DFT results

With PBEsol, we obtain for cubic silicon tetrabromide (SiBr₄) (No. 217) a computed min. direct gap of 4.258 eV.

Calculations on tetragonal CaCu₂In (No. 123) with r2SCAN yield a density of 6.149 g/cm3, a mean distance to the closest neighbouring atom of 2.924 Å, a unit-cell parameter a of 4.567 Å, a c-axis length of 3.651 Å and a mean bond length between the Cu site and its 12 nearest neighbours of 3.026 Å.

With PBEsol, we obtain for monoclinic VTiWSi₆ (No. 3) (with the lattice vectors of ZrTiWSi₆) a density of electronic states g(E) within roughly 0.2 eV on either side of the Fermi level of 0.437 states/eV per atom.

Calculations on CuO (F-43m) with PBEsol yield a bulk modulus B0 of 161 GPa.

Experimentally, In2O3 (Ia-3) has an optical gap of 3.7 eV. Calculations on bixbyite In2O3 (Ia-3) with HSE06 yield a computed band gap of 2.61 eV.

Calculations on SrCd2Ge2 (I4/mmm) with MS-B86bl yield a density of electronic states g(E) within roughly 0.2 eV on either side of the Fermi level of 0.398 states/eV per atom.

Calculations on scheelite-type bismuth arsenate (biaxially strained by -0.5% in the (110) plane) with HSE06 yield a computed band gap of 4.38 eV.

With LDA, we obtain for monoclinic Ge₂SSe₃ (No. 6) (with the lattice vectors of Hf₂SSe₃) a computed band gap of 0.00 eV.

With HSE12s, we obtain for tetragonal AgRuAu₂ (No. 119) a density of electronic states g(E) within roughly 0.2 eV on either side of the Fermi level of 0.418 states/eV per atom, an electron spin polarization in an energy window around EF of -52.78 % and a highest spin magnetic moment among all atomic sites of 2.725 μB.

With r2SCAN, we obtain for orthorhombic Hg₄Se₃Te (No. 38) a highest zone-center phonon frequency of the computed cell of 166.3 cm-1.

Calculations on orthorhombic Hf₂Sn (No. 65) (biaxially strained by +2% in the (100) plane, cell otherwise fixed) with HSE06 yield a computed band gap of 0.00 eV.

Calculations on tetragonal Rb₂CaCl₄ (No. 139) with v2-sregTM yield a direction-averaged hole mass mh (harmonic mean) of 2.663 m_0.

When unstrained Ru (P63/mmc) is measured, the band gap is 0 eV (a metal, no gap). With PBEsol, we obtain for hcp ruthenium (No. 194) (ε_[1-100] = +2%, uniaxial) a computed band gap of 0.00 eV.

Calculations on monoclinic aluminum niobate (AlNbO₄) (No. 13) with SOGGA yield an electron effective mass of 1.31 m_0.

With r2SCAN+SOC, we obtain for cubic double perovskite barium zinc tungstate (biaxially strained by +2.4% in the (110) plane) a computed min. direct gap of 3.413 eV.

Calculations on hexagonal Ti₆Al₂As (No. 189) (with the lattice vectors of Ti₆Ga₂As) with rSCAN yield a computed band gap of 0.00 eV.